How well do first-principles methods describe K2Gd2Sb2Se9 (C2/m)?

Volume. Calculations give 27.82 Å³/atom with r2SCAN+rVV10. Measurements give 28.18 Å³/atom (diffraction).